GGA-PBE gives Y₃GaN₄ (space group R3̄m, rhombohedral) a mass density of 6.041 g/cm^3, a nearest-neighbor distance averaged over all atoms of 2.363 angstrom, an a-axis lattice constant of 3.400 angstrom, a length of lattice vector c of 32.33 angstrom and a Ga-site bond length averaged over the 6 nearest neighbours of 2.284 angstrom.
GGA-PBEsol gives Ge₃Sn₂C₃ (space group P3m1, trigonal) a mass density of 6.425 g/cm^3, a nearest-neighbor distance averaged over all atoms of 2.049 angstrom, an a-axis lattice constant of 2.970 angstrom, a length of lattice vector c of 16.63 angstrom and a d_avg (Sn site to first-shell neighbours) of 2.772 angstrom.
GGA-PBE gives Sc5InN6 (space group C2/m) a mass density of 4.973 g/cm^3, a nearest-neighbor distance averaged over all atoms of 2.244 angstrom, an a-axis lattice constant of 16.68 angstrom, a unit cell dimension b of 3.224 angstrom, a length of lattice vector c of 5.574 angstrom and a ∠(a, c) of the conventional cell of 109.3 degrees.
GGA-PBE predicts that GaNbCGe (space group P3m1, trigonal) has a mass density of 5.866 g/cm^3, a nearest-neighbor distance averaged over all atoms of 2.215 angstrom, an a-axis lattice constant of 3.351 angstrom, a length of lattice vector c of 14.40 angstrom and a d_avg (Nb site to first-shell neighbours) of 2.049 angstrom.
GGA-PBE gives PtCo₃GeSi₃ (space group Pm, monoclinic) a mass density of 8.435 g/cm^3, a nearest-neighbor distance averaged over all atoms of 2.315 angstrom, an a-axis lattice constant of 5.297 angstrom, a unit cell dimension b of 3.263 angstrom, a length of lattice vector c of 6.022 angstrom and a ∠(a, c) of the conventional cell of 90.33 degrees.
GGA-PBE predicts that Ga₄AlSb₅ (space group R3m, rhombohedral) has a mass density of 5.048 g/cm^3, a nearest-neighbor distance averaged over all atoms of 2.692 angstrom, an a-axis lattice constant of 4.401 angstrom, a length of lattice vector c of 53.82 angstrom and a Sb-site bond length averaged over the 4 nearest neighbours of 2.694 angstrom.
r²SCAN predicts that Pb₄CCl₄ (space group I4/mmm, tetragonal) has a mass density of 7.171 g/cm^3, a nearest-neighbor distance averaged over all atoms of 2.826 angstrom, an a-axis lattice constant of 5.360 angstrom, a length of lattice vector c of 15.84 angstrom and a d_avg (Pb site to first-shell neighbours) of 2.652 angstrom.
r²SCAN predicts that TaWRu₃Co₃ (space group P4mm, tetragonal) has a mass density of 13.49 g/cm^3, a nearest-neighbor distance averaged over all atoms of 2.587 angstrom, an a-axis lattice constant of 3.742 angstrom, a length of lattice vector c of 7.427 angstrom and a W-site bond length averaged over the 12 nearest neighbours of 2.645 angstrom.
LDA gives Hg₃Sb (space group Pm3̄m, cubic) a mass density of 13.15 g/cm^3, a nearest-neighbor distance averaged over all atoms of 3.184 angstrom, an a-axis lattice constant of 4.503 angstrom and a Hg-site bond length averaged over the 12 nearest neighbours of 3.184 angstrom.
GGA-PBEsol gives L10 PdFe (space group P4/mmm, tetragonal) (collinear AFM, moments changing sign from one (100) plane to the next) a mass density of 10.25 g/cm^3 and a nearest-neighbor distance averaged over all atoms of 2.631 angstrom.
GGA-PBE predicts that SnHf₃C₂Ge₂ (space group P3m1, trigonal) has a mass density of 8.436 g/cm^3, a nearest-neighbor distance averaged over all atoms of 2.371 angstrom, an a-axis lattice constant of 3.484 angstrom, a length of lattice vector c of 15.42 angstrom and a d_avg (Hf site to first-shell neighbours) of 2.144 angstrom.
GGA-PBEsol predicts that La₃YFe₄O₁₂ (space group Im3̄m, cubic) has a mass density of 7.028 g/cm^3, a nearest-neighbor distance averaged over all atoms of 2.050 angstrom, an a-axis lattice constant of 7.578 angstrom and a Fe-site bond length averaged over the 6 nearest neighbours of 1.895 angstrom.
GGA-PBE predicts that CeRh₂As₂ (space group P4/nmm, tetragonal) has a mass density of 8.993 g/cm^3, a nearest-neighbor distance averaged over all atoms of 2.613 angstrom, an a-axis lattice constant of 4.284 angstrom, a length of lattice vector c of 9.975 angstrom and a Ce-site bond length averaged over the 16 nearest neighbours of 3.274 angstrom. Experimentally, it has a = 4.28, c = 9.862 Å (tetragonal CaBe2Ge2-type, 294 K, powder x-ray diffraction with LaB6 standard).
GGA-PBE gives Ir₈GeSi₇ (space group R3, rhombohedral) a mass density of 13.65 g/cm^3, a nearest-neighbor distance averaged over all atoms of 2.483 angstrom, an a-axis lattice constant of 6.762 angstrom, a length of lattice vector c of 16.65 angstrom and an Ir-site bond length averaged over the 13 nearest neighbours of 2.760 angstrom.
GGA-PBE predicts that WGeNi (space group I4mm, tetragonal) has a mass density of 12.41 g/cm^3, a nearest-neighbor distance averaged over all atoms of 2.602 angstrom, an a-axis lattice constant of 2.775 angstrom, a length of lattice vector c of 10.95 angstrom and a Ni-site bond length averaged over the 10 nearest neighbours of 2.644 angstrom.
r²SCAN predicts that AlCdInO₄ (space group R3m, rhombohedral) has a mass density of 6.176 g/cm^3, a nearest-neighbor distance averaged over all atoms of 1.993 angstrom, an a-axis lattice constant of 3.317 angstrom, a length of lattice vector c of 26.94 angstrom and an Al-site bond length averaged over the 5 nearest neighbours of 1.894 angstrom.